Simulation summary

formula & space group & system & theory & remark & result & experimental value \\
\hline
monoclinic Bi$_2$Sb$_2$S$_3$Te$_3$ & Cm, monoclinic & -2% biaxial strain in the (010) plane & PBE+D3(BJ) & - & cell length a 19.10 Å; unit cell dimension b 4.190 Å; c 7.000 Å; density 6.817 g/cm3; average nearest-neighbour interatomic distance 2.803 Å; shortest Sb–X distance (X in the first shell) 2.642 Å & - \\
WAsBr & - & ultrathin sheet, +0.5% biaxial strain in its plane & PET-OMat-S (machine-learned potential) & - & strain-induced change in total energy 0.406 meV atom⁻¹; mean normal membrane stress (tension positive) 0.381 N/m & - \\
trigonal GeSn$_2$ & P$\bar{3}$m1, trigonal & - & DFT-PBEsol & - & electronic density of states near the Fermi level (within about 0.2 eV) 0.113 states/eV per atom & - \\
orthorhombic TlAlZr$_2$O$_6$ & Amm2, orthorhombic & - & DFT-PBEsol & - & conduction-band effective mass 0.82 m_e & - \\
trigonal NbSSe & P$\bar{3}$m1, trigonal & - & PET-OMat-S (machine-learned potential) & doubtful: it includes the strain energy of another functional's geometry & E$_{form}$ -0.9 eV per atom & - \\
trigonal Cs$_4$Au$_6$S$_5$ & P31m, trigonal & +4.5% biaxial strain in the (0001) plane & DFT-PBEsol & - & strain perpendicular to the (0001) plane -5.264 % & - \\
rhombohedral Sb$_2$Te$_3$ & R$\bar{3}$m, rhombohedral & - & PBE+D3(BJ) & - & cell length a 4.271 Å; c 29.86 Å; density 6.614 g/cm3; average nearest-neighbour interatomic distance 3.034 Å & a = 4.25, c = 30.4 Å (tetradymite type, hexagonal axes), density = 6.5 g/cm³ (rhombohedral) \\
cubic TaGe & Fm$\bar{3}$m, cubic & - & DFT-PBE & - & VRH Poisson's ratio 0.321; longitudinal wave velocity of the polycrystalline aggregate 4.487 km/s; v$_t$ (polycrystal) 2.304 km/s; Debye temperature (elastic) 292.3 K & - \\
tetragonal Au$_4$Al$_5$Ga$_3$ & P$\bar{4}$2m, tetragonal & - & DFT-PBE & - & electronic density of states near the Fermi level (within about 0.4 eV) 0.335 states/eV per atom & - \\
tetragonal Mn$_2$FeCo & P4mm, tetragonal & -1.5% biaxial strain in the (110) plane & PW91 & - & net magnetization 1.7 μ_B/atom & - \\
hexagonal CrNbS$_4$ & P$\bar{6}$m2, hexagonal & +1% biaxial strain in the (0001) plane & rVV10 & doubtful & strain perpendicular to the (0001) plane -0.340 % & - \\
Co & Fd-3m & - & RPBE & - & electronic density of states near the Fermi level (within about 0.2 eV) 1.103 states/eV per atom; electron spin polarization in an energy window around E$_F$ -73.79 %; max. atomic spin moment m$_s$ 1.899 μB & Co (phase not stated): ordered moment = 1.71 μB (for Co, net of 3d and 4s parts, neutron diffraction) \\
trigonal SnGeSi$_4$ & P3m1, trigonal & +1.5% uniaxial strain along [1-100] & hybrid DFT (HSE06) & - & calculated E$_g$ (direct) 0.711 eV & - \\
rhombohedral Sc$_2$GaAlO$_6$ & R3, rhombohedral & - & DFT (LDA) & doubtful & hole effective mass (harmonic mean over directions) 1.944 m_e & - \\
orthorhombic Sr$_3$Al$_2$Sn$_2$ & Immm, orthorhombic & +3% biaxial strain in the (001) plane & DFT-PBEsol & - & longest Sn bond length in the first coordination shell 2.747 Å; strain perpendicular to the (001) plane -1.425 % & - \\
NaCl-type KI & - & at 3 GPa & DFT (r2SCAN) & - & cell volume per atom 38 Å3/atom & KI (Fm-3m) at ambient pressure: volume = 43.78 Å³/atom (diffraction) \\